Simulation summary

Sr2MnFeO6 (Fm-3m) (double counting: following, kelvin: 600) was studied in PBEsol+DMFT at 600 K, where its percentage of magnetic-ion-derived states at the poorer edge of the DMFT gap E$_{g}$, reported as 0 if E$_{g}$ is zero or set by a wide band equals 0.0 %.
The (201) surface plane of AcRhSi (P2$_{1}$3) was studied in r2SCAN, where its workfunction equals 3.4 eV.
Within PET-MAD, by classical dynamics, Na$_{4}$BaO$_{3}$ (C2/m) (element: Na, temperature: 600, vacancies: 2) is found to have a log10 Na self-diffusivity (or upper limit) in MD simulations with a universal machine-learned force field at T = 600 K and 2% Na-site vacancy concentration of -5.70 cm²/s, a log₁₀ Na-ion conductivity (or upper bound) at 600 K with 2% Na vacancies from MD with a universal interatomic potential of -0.23 S/cm and an activation energy for Na diffusion with 2% Na vacancies from MD with a universal potential of 0.25 eV.
rhombohedral PrAlO$_{3}$ was studied in r²SCAN (on a learned potential's structures, which DFT didn't relax again where its forces were small, with any size correction from that potential's own relaxations), where its Cu interstitial migration energy E$_{m}$ equals 1.20 eV.
Interstitial helium (He$_\text{i}$) in La$_{3}$Nb$_{2}$N$_{6}$ (I4/mmm) was studied in r2SCAN, where its interstitial helium binding energy equals -0.90 eV, its volume occupied by a single inserted He atom equals 3.4 Å^3 and its change in total magnetization of the cell upon insertion of one He atom equals 0.00 Bohr magnetons.
Experiment gives Os (P63/mmc) a volume of 13.99 Å³/atom (diffraction). Within PBE, Os (P63/mmc) is found to have an average volume per atom of 14 Å^3/atom.
0.6 µm of Al3InP4, doped to 1e15 cm⁻³ was studied in VASP (PBE), where its voltage at breakdown equals 39.3 V and its electron ionization threshold energy equals 2.89 eV.
When Cd(IO3)2 (phase not stated) is measured, the density is 6.48 g/cm³ (298 K). Cd(IO$_{3}$)$_{2}$ (Aea2) was studied in r²SCAN+rVV10, where its D$_{calc}$ equals 5.99 g/cm^3, its energy above the convex hull of competing phases equals 8 meV per atom and its cohesive energy equals 3.02 eV per atom.
Within r2SCAN, the (103) surface plane of Rh$_{2}$CdGe (P4/mmm) is found to have a workfunction of 4.4 eV.
CsScF3 (R-3m) was studied in r²SCAN+rVV10, where its E$_{f}$ equals -3.4 eV per atom.
YbAu4 (I4/m) was studied in r²SCAN+rVV10, where its theoretical bandgap energy equals 0.0 eV.
Within VASP (PBEsol with hybrid band edges), MoS2, doped with 10^20.7 cm⁻³ Ta, grown at 800 °C with anion share 1 and 10^−4 bar of hydrogen, annealed at 675 °C (remark: hydrogen from H2 or its compound with the anion, whichever gives it the lower chemical potential; an upper limit) is found to have a log10 of the compensating charge density in cm⁻³ of 12.